Calculated properties

According to DFT-PBEsol, KSrHgSb (F-43m) has a second-order elastic constant C44 of 21.43 GPa, a polycrystalline Poisson's ratio ν (Hill average) of 0.217, a polycrystalline longitudinal sound velocity of 3.042 km/s, a transverse wave speed cT in a polycrystalline solid of 1.828 km/s and a Debye temperature ΘD from the average sound velocity of 190.0 K.

Measurements on RuGa2 (orthorhombic TiSi2 type, Fddd) find a Debye temperature of 450 K (ceramic, from elastic constants, ultrasonic pulse echo). At the DFT-PBEsol level, RuGa₂ (I4/mmm) shows a second-order elastic constant C44 of 137.7 GPa, a polycrystalline Poisson's ratio ν (Hill average) of 0.263, a polycrystalline longitudinal sound velocity of 5.734 km/s, a transverse wave speed cT in a polycrystalline solid of 3.251 km/s and a Debye temperature ΘD from the average sound velocity of 448.1 K.